Calculated properties

LuMoO4Cl (P-1) was studied in r2SCAN meta-GGA, where its density equals 5.25 g/cm³, its energy above competing phases equals -19 meV/atom and its cohesive energy equals 5.93 eV/atom.
Within PET-MAD, on a structure that it relaxed and DFT didn't, W2P3(1 0 0) surface (C2/m) is found to have an adsorption energy of H by a learned potential, which relaxed the structure of -0.49 eV, an adsorption energy of S by a learned potential, which relaxed the structure of -0.84 eV and an adsorption energy of H less that of S by a learned potential, which relaxed the structure of 0.36 eV.
Within r2SCAN meta-GGA, Rb2NaAgH4 (I-4) is found to have a net moment of 0.00 μB/atom.
Within VASP (PBE), Si(111) functionalized with 1/3 ML each of CN, H and OCH3 under −1.5% strain is found to have a grafting energy of -0.205 eV per site, an ionisation potential of 5.71 eV and an electron affinity of 5.27 eV.
Within r2SCAN meta-GGA, rubidium hexafluoroantimonate (R-3) is found to have a theoretical band gap of 6.28 eV.
guanajuatite (bismuth selenide) was studied in r2SCAN+rVV10, where its volume equals 28.4 Å³/atom. When Bi2Se3 (Pnma) is measured, the volume is 28.11 Å³/atom (diffraction).
K2H2TeO5 (P-1) was studied in DFT (PBEsol), where its density equals 3.13 g/cm³.
Within our DFT code (PBE), Pt/Ru(0001) at −2% strain, 25 °C, 1 Pa (remark: counted from water less hydrogen) is found to have an energy of adsorbed O of 1.96 eV.
PaSiSe (I4/mmm) was studied in r2SCAN meta-GGA, where its mean surface energy of the equilibrium shape equals 0.72 J/m², its share of the equilibrium shape on its main form of face equals 57 %, its flatness of the equilibrium shape equals 2.78, its elongation of the equilibrium shape equals 1, its sphericity of the equilibrium shape equals 0.77 and its formation energy of a 5 nm particle equals -0.958 eV per atom.
N-methylsilylamine at 250 °C was studied in B3LYP-D3(BJ), where its saddle energy on oxide equals 0.35 eV and its reaction energy on oxide equals -0.63 eV.
Within HSE06 hybrid DFT, Cs2BiF5 (Cmcm) is found to have a theoretical least direct gap of 6.59 eV.
RbAlSi (P4/nmm) was studied in r2SCAN meta-GGA, where its energy of formation equals -0.12 eV/atom.